Simulation summary

GGA-PBEsol predicts that InGa2AlO6 [R-3] has a directional harmonic mean hole mass ⟨1/mh*⟩⁻¹ of 1.883 m0, a Voigt–Reuss–Hill shear modulus of 92.21 GPa, a Young's modulus (Voigt–Reuss–Hill average) of 235.7 GPa, an elastic modulus C11 of 376.4 GPa and an elastic modulus C12 of 149.8 GPa.
SevenNet-l3i5 (machine-learned potential) gives PtNi [R3̄m, rhombohedral] a softest optical mode frequency at q = 0 (negative if unstable) of 134.9 cm-1.
LDA gives PdNi2Sn [P4/mmm] (remark: doubtful: the average over energy may be far from the value at the Fermi level itself, and can even change the other way) a density of electronic states g(E) within roughly 0.2 eV on either side of the Fermi level of 0.555 states/eV per atom.
GGA-PBEsol gives Sr₂Cd₃O₅ [Immm, orthorhombic] a calculated energy gap of 0.00 eV.
GGA-PBEsol predicts that Na₂Li₂ZrO₄ [C2/m, monoclinic] (remark: doubtful) has a directional harmonic mean hole mass ⟨1/mh*⟩⁻¹ of 1.400 m0.
LDA predicts that tripotassium phosphide (K₃P) [P6/mmm, hexagonal] has a density of electronic states g(E) within roughly 0.2 eV on either side of the Fermi level of 0.556 states/eV per atom and an average electron speed at the Fermi level of 1.400 10⁵ m/s.
PET-OMAD-S (machine-learned potential) gives LaRhGa₅ [P4/mmm, tetragonal] (remark: without LO-TO splitting) a highest optical phonon frequency at Γ of 224 cm-1.
HSE predicts that MoAgGa₂ [P4/mmm, tetragonal] has an elastic modulus C33 of 211.1 GPa, an elastic modulus C44 of 74.30 GPa, a Poisson's ratio (Hill) of 0.313, a longitudinal wave velocity of the polycrystalline aggregate of 5.052 km s⁻¹, a S-wave velocity of the polycrystalline material of 2.636 km s⁻¹ and a θD from the mean sound velocity of 353.2 K.
MACE-MPA-0+D3(BJ) (machine-learned potential) gives CsAuSe2O8 [P-1] a heat of formation of -0.91 eV/atom.
r²SCAN gives Sr₆Ca₂N₄Se [R3m, rhombohedral] ((0001) biaxial strain, ε∥ = +1.6%, ε⊥ = 0) (remark: without LO-TO splitting) a highest optical phonon frequency at Γ of 422 cm-1.
HSE gives CdRhNiSn [F-43m] a calculated energy gap of 0.00 eV.
MACE-MPA-0 (machine-learned potential) predicts that InB₃Sb₂As₂ [Amm2, orthorhombic] ((001) in-plane biaxial strain of -1.5%) has a strain-induced change in total energy of 2.384 meV/atom and an average in-plane stress (tensile positive) of -1.332 GPa.
GGA-PBEsol predicts that La₂Pt₂SbAs [C2/m, monoclinic] has a bulk modulus of 103 GPa.
r²SCAN predicts that BaCa₂Mg₆Sb₆ [P3̄1m, trigonal] has a directional harmonic mean hole mass ⟨1/mh*⟩⁻¹ of 0.259 m0, a highest Gamma-point phonon wavenumber of the calculated cell of 259.0 cm-1 and a mixing energy relative to CaMg₂Sb₂ and BaMg₂Sb₂ in the P3̄m1 structure of 16.19 meV/atom.
r²SCAN gives PbSi₄C₅ [I4̄, tetragonal] a directional harmonic mean hole mass ⟨1/mh*⟩⁻¹ of 1.039 m0.
SCAN gives La2RhNiB2N2 [P-4m2] a V/N of 13.3 Å³/atom.
r2SCAN+D3(BJ)-ATM gives bcc elemental barium ((001) biaxial strain, ε∥ = +3%, ε⊥ = 0) a basal-plane ρλ of 26.81 10⁻¹⁶ Ω m², a c-axis resistivity–mean free path product of 28.23 10⁻¹⁶ Ω m², a strain-induced change in total energy of 6.221 meV/atom and an average in-plane stress (tensile positive) of 0.509 GPa.
GGA-PBEsol predicts that delafossite LaCuO₂ [R3̄m, rhombohedral] ((0001) in-plane biaxial strain of -1.2%) (remark: without LO-TO splitting) has a highest optical phonon frequency at Γ of 651 cm-1. Measurements on unstrained LaCuO2 (3-layer polytype, R-3m) find a highest zone-centre phonon of 652 cm⁻¹ (powder, Raman).
r²SCAN predicts that Mg₂Hg₂SSe₃ [P3m1, trigonal] (remark: without LO-TO splitting) has a highest optical phonon frequency at Γ of 347 cm-1.
PET-MAD-S 1.6 (machine-learned potential) predicts that KRbIn2As2O [Cm] (+1.5% shear strain between [010] and [100]) (remark: without LO-TO splitting) has a highest optical phonon frequency at Γ of 583 cm-1.
HSE03 gives silver aluminum ditelluride (AgAlTe₂) [P3m1, trigonal] a V/N of 26.9 Å³/atom. Experimentally, AgAlTe2 (I-42d) has a volume of 29.31 Å³/atom (diffraction).
r²SCAN predicts that NaSr₂InI₆ [R3, rhombohedral] has a directional harmonic mean hole mass ⟨1/mh*⟩⁻¹ of 6.132 m0 and a highest Gamma-point phonon wavenumber of the calculated cell of 128.3 cm-1.
r2SCAN+D3(BJ) predicts that Ag₂BiGaS₄ [I4̄, tetragonal] has a calculated minimum direct band gap of 1.974 eV.
r²SCAN predicts that SrCaZnGa [F4̄3m, cubic] (remark: doubtful) has an average electron speed at the Fermi level of 6.325 10⁵ m/s.
PET-OMat-S (machine-learned potential) predicts that TaNiGe [P6̄2m, hexagonal] has a V/N of 14.4 Å³/atom.
WC gives Ba2CrNbSO5 [I4mm] (remark: not the ground state) a calculated energy gap of 0.87 eV.
r2SCAN+D4 gives K₂CdThTeS₃ [Pm, monoclinic] a directional harmonic mean hole mass ⟨1/mh*⟩⁻¹ of 0.577 m0 and a mixing energy relative to K₂CdThTe₄ and K₂CdThS₄ in the P2/m structure of -7.323 meV/atom.
GGA-PBEsol predicts that Al2AgCu5 [P4/mmm] has a softest optical mode frequency at q = 0 (negative if unstable) of 114.7 cm-1, a phonon-limited in-plane resistivity ρab at 300 K of 4.624 micro-ohm cm, a c-axis ρe-ph at 300 K of 5.128 micro-ohm cm, a dimensionless electron–phonon coupling λel-ph of 0.292 and an electron mean free path at 300 K of 16.80 nm.
r²SCAN predicts that ScIrGa2 [Cmcm] (-1.5% uniaxial strain along [010]) (remark: without LO-TO splitting) has a highest optical phonon frequency at Γ of 238 cm-1.
PET-OMAD-S (machine-learned potential) predicts that SrTaP₂O₈ [C2/m, monoclinic] ((001) in-plane biaxial strain of +2%) has a V/N of 13.8 Å³/atom.
PET-OMat-S (machine-learned potential) predicts that RbKZn₂P₂ [P3̄m1, trigonal] has a bulk modulus of 36 GPa.
LDA gives SrMn2As2 [P-3m1] (on the lattice of SrMn2P2) a net magnetic moment μ of 0.64 Bohr magnetons per atom.